PBEsol+SOC run on CoNi (space group Pm-3m, #221) finished: total magnetic moment per atom = 1.13 μ_B/atom [expt.: CoNi (alloy, Fm-3m): saturation moment per atom 1.235 μB (magnetic induction)]
HSE12 run on Ag7Co (space group Fm-3m, #225) (remark: not the ground state; doubtful) finished: total magnetic moment per atom = 0.26 μ_B/atom
AK13 run on H8Ni3P2O12 (space group P21/c, #14) finished: total magnetic moment per atom = 0.24 μ_B/atom
DFT (PBEsol) run on CdCo7O8 (space group P3m1) (remark: not the ground state) finished: total magnetic moment per atom = 1.20 μ_B/atom
DFT (PBEsol) run on Fe2Rh8Zn2SnPb3 (space group I4/mmm), -0.8% uniaxial strain along [001] finished: total magnetic moment per atom = 0.50 μ_B/atom
MS1 run on PuSi2 (space group Cmmm, #65) finished: total magnetic moment per atom = 0.00 μ_B/atom
TPSS run on VO2 (space group Fm-3m, #225) finished: total magnetic moment per atom = 0.33 μ_B/atom
r2SCAN meta-GGA run on Pt3Co4 (space group I4/mmm, #139) finished: total magnetic moment per atom = 1.27 μ_B/atom
PBEsol+SOC run on MnNaKH6 (space group F-43m, #216) finished: total magnetic moment per atom = 0.33 μ_B/atom
HSE06+D3(BJ) run on ordered MoVS0.5Te3.5 (space group P3m1, #156), +1% strain along the [0001] axis, no transverse cell relaxation finished: total magnetic moment per atom = 0.18 μ_B/atom
DFT (PBEsol) run on MoP2 (space group Pa-3, #205) finished: total magnetic moment per atom = 0.63 μ_B/atom
r2SCAN meta-GGA run on Co3Pd2Mn (space group C2/m, #12) (remark: doubtful: two programs disagree under PBEsol) finished: total magnetic moment per atom = 1.74 μ_B/atom